Simulation summary

Experimentally, unstrained F2HK (I4/mcm) has a highest zone-centre phonon of 1450 cm⁻¹ (infrared absorption between 90 and 293 K).
Task: estimate the DFT-LDA result for F2HK [I4/mcm] (ε_[100] = +1.5%, uniaxial) (remark: without LO-TO splitting).
Answer: highest phonon wavenumber at q = 0 (without LO–TO splitting) 1751 cm^-1

Task: estimate the HSE06@PBE result for Na2H8AsPO10 [Pm] (at 9 GPa).
Answer: computed band gap E_g 6.84 eV

Q: What does PET-OMat-S (machine-learned potential) give for rock-salt PSn?
A: The atomic volume is 21.9 Å^3/atom.

Q: What does GGA-PBE give for MoNSb [P4/nmm]?
A: The atomic volume is 17.9 Å^3/atom.

Q: What does PET-OMAD-S (machine-learned potential) give for NaBiV2O7 [C2]?
A: The atomic volume is 15.0 Å^3/atom.

Q: What does MACE-MPA-0 (machine-learned potential) give for Ag2BiAsO6 [R3] (remark: doubtful: it relaxed to a cell whose proportions differ from the given one's by over 8%)?
A: The elastic stiffness coefficient c11 is 122.9 GPa, the elastic stiffness coefficient c12 is 60.03 GPa, the elastic stiffness coefficient c13 is 40.61 GPa, the elastic stiffness coefficient c33 is 65.66 GPa and the elastic stiffness coefficient c44 is -6.39 GPa.

Q: What does SCAN give for Pt6Si2Ti [P-6] (remark: doubtful: it includes the strain energy of another functional's geometry)?
A: The formation energy from the elements is -0.75 eV/atom.

Q: What does PBE+D3(BJ) give for Ti3ReS5Se3 [P3m1]?
A: The formation energy from the elements is -0.95 eV/atom.